{"compound": "CdCu₂O₄Sn", "space_group": "P3̄m1, #164", "system": "under 16 GPa pressure", "method": "PBEsol+D3(BJ)", "net moment [μB/atom]": 0.00}
{"compound": "Al2O3", "space_group": "R3m", "system": "-3% biaxial strain in the (0001) plane", "method": "rigid-ion Morse (force field)", "energy relative to the unstrained cell [meV/atom]": 29.62, "mean in-plane stress, positive in tension [GPa]": -18.93}
{"compound": "Co₆MoTi", "space_group": "P6̄m2, #187", "system": "(0001) plane strained biaxially by +1.2%", "method": "EAM (force field)", "energy relative to the unstrained cell [meV/atom]": 3.257, "mean in-plane stress, positive in tension [GPa]": 3.380}
{"compound": "wurtzite aluminum arsenide", "space_group": "P6₃mc, #186", "method": "WC", "remark": "doubtful: it includes the strain energy of another functional's geometry", "energy relative to the zinc blende structure [meV/atom]": 5.09}
{"compound": "Pb₂S₃Sn", "space_group": "P3̄m1, #164", "method": "DFT (r2SCAN)", "volume [Å³/atom]": 26.0}
{"compound": "ordered Hf₀.₇₅Ti₀.₂₅N", "space_group": "Pm3̄m, #221", "system": "ε = +2.4% along [111], all other strain components zero", "method": "DFT (r2SCAN)", "density of states within about 0.2 eV of the Fermi level [states/eV per atom]": 0.366}
{"compound": "AlAuO₄Zn", "space_group": "R3m, #160", "system": "under 8 GPa pressure", "method": "PET-OMat-S (machine-learned potential)", "volume [Å³/atom]": 11.2}
{"compound": "ScNbO4", "space_group": "P-4m2", "method": "DFT (PBEsol)", "remark": "doubtful", "mean electron mass [m_e]": 0.60}
{"compound": "hcp copper", "system": "(112̄0) plane strained biaxially by +2%", "method": "DFT (LDA)", "density of states within about 0.2 eV of the Fermi level [states/eV per atom]": 0.313, "mean Fermi velocity [10⁵ m/s]": 10.04, "energy relative to the unstrained cell [meV/atom]": 7.722, "mean in-plane stress, positive in tension [GPa]": 5.661}
{"compound": "CGeSi₂", "space_group": "I4̄2d, #122", "method": "optB88-vdW", "calculated smallest direct gap [eV]": 0.554}
{"compound": "Bi₂Te", "space_group": "P3̄m1, #164", "system": "+1.5% (0001) biaxial strain, out-of-plane dimension fixed", "method": "DFT (PBE)", "remark": "doubtful", "density of states within about 0.4 eV of the Fermi level [states/eV per atom]": 0.556}
{"compound": "HfTa3N4", "space_group": "P4/mmm", "system": "on the lattice of HfZr3N4", "method": "DFT (PBE)", "density of states at the Fermi level [states/eV per atom]": 0.455}
{"compound": "MnBi2Se2Te2", "space_group": "R3m", "system": "+1% biaxial strain in the (0001) plane", "method": "rev-vdW-DF2", "volume [Å³/atom]": 29.0}
{"compound": "TiW₃", "space_group": "P2/m, #10", "system": "uniaxially strained by -0.75% along [001]", "method": "EAM (force field)", "energy relative to the unstrained cell [meV/atom]": 0.895, "uniaxial stress, positive in tension [GPa]": -2.321}
{"compound": "AlHf₂N₃Ti₂", "space_group": "P3̄m1, #164", "system": "(0001) plane strained biaxially by +1.5%", "method": "PET-MAD-S 1.6 (machine-learned potential)", "energy relative to the unstrained cell [meV/atom]": 6.247, "mean in-plane stress, positive in tension [GPa]": 5.179}
{"compound": "MoReTe₄", "space_group": "P6̄m2, #187", "system": "under 3 GPa pressure", "method": "PBE+D3(BJ)", "lattice constant a [Å]": 3.435, "lattice constant c [Å]": 13.18, "density [g/cm³]": 9.774, "mean distance to the nearest neighbour [Å]": 2.688, "shortest distance from Re to its first shell of neighbours [Å]": 2.682, "longest distance from Re to its first shell of neighbours [Å]": 2.682}
{"compound": "AlGaNP", "space_group": "P3m1, #156", "method": "LAK", "remark": "doubtful: the gap is so narrow that the bands may be inverted", "mean electron mass [m_e]": 0.22}
{"compound": "AlGeSr", "space_group": "P6̄m2, #187", "method": "MACE-MPA-0 (machine-learned potential)", "lowest optical phonon at the zone centre (negative if imaginary) [cm⁻¹]": -30.21}
{"compound": "Cu₂In₂S₃Se", "space_group": "C2, #5", "method": "DFT (PBEsol)", "volume [Å³/atom]": 21.5}
{"compound": "tetragonal silicon disulfide", "space_group": "I4̄2d, #122", "method": "DFT (LDA)", "volume [Å³/atom]": 20.8, "observed": "volume = 21.34 Å³/atom (diffraction)"}
{"compound": "Ca2F3Cl", "space_group": "R3m", "system": "at 6 GPa", "method": "DFT (PBEsol)", "mean electron mass [m_e]": 0.60}
{"compound": "CuF₅FeRb", "space_group": "Imma, #74", "method": "PBE+U", "lattice constant a [Å]": 6.410, "lattice constant b [Å]": 7.482, "lattice constant c [Å]": 10.62}
{"compound": "AlGaIn₃P₅", "space_group": "Cm, #8", "method": "PBE+D4", "calculated smallest direct gap [eV]": 1.175}
{"compound": "CoO₄SiZn", "space_group": "Imma, #74", "method": "PET-OMat-S (machine-learned potential)", "lowest optical phonon at the zone centre (negative if imaginary) [cm⁻¹]": 94.82}